Computed values

PET-OMAD-S (machine-learned potential) gives PtSi4 [Ccce] a V/N of 15.1 Å³ per atom.
r²SCAN gives ordered Ba0.75Ca0.25TaIr [I4mm] a V/N of 26.8 Å³ per atom.
N12 gives Hf5Mn4Cu [P4/mmm] a V/N of 15.5 Å³ per atom.
PET-OMat-S (machine-learned potential) predicts that BaPdSn2 [Cmcm] has a V/N of 28.8 Å³ per atom.
PET-OMat-S (machine-learned potential) predicts that Mg3IrO6 [R-3] has a V/N of 11.2 Å³ per atom.
revTPSS gives K5PtAgO2 [P4/mmm] a V/N of 29.7 Å³ per atom.
r²SCAN predicts that Cs2CeI6 [P-3m1] has a V/N of 47.9 Å³ per atom.
GFN1-xTB (tight binding) predicts that GeSi8C [R3m] has a V/N of 20.0 Å³ per atom.
GGA-PBEsol gives ordered ZrFe4Si0.5Ge1.5 [Amm2] (spin-restricted) a V/N of 12.6 Å³ per atom.
HSE predicts that TaCo4Al5 [P4/mmm] (+0.5% (001) biaxial strain) has a V/N of 12.2 Å³ per atom.
vdW-DF2 predicts that stannite Cu2CdSnTe4 has a V/N of 34.4 Å³ per atom.
LDA predicts that TiZnAl [P6_3/mmc] (+2% uniaxial strain parallel to [1-100]) has a V/N of 14.8 Å³ per atom.
SevenNet-0+D3(BJ) (machine-learned potential) gives LaSc3O6 [Imm2] a V/N of 12.5 Å³ per atom.
SevenNet-0 (machine-learned potential) predicts that BeLi2F4 [I-42m] has a V/N of 11.4 Å³ per atom. In experiments on BeLi2F4 (R-3), the volume is 10.82 Å³/atom (diffraction).
GGA-PBEsol predicts that TiCo4Ir3 [I4/mmm] (under an applied pressure of 9 GPa) has a V/N of 12.0 Å³ per atom.
MACE-MPA-0+D3(BJ) (machine-learned potential) predicts that Zn5S3Se2 [R3m] has a V/N of 20.8 Å³ per atom.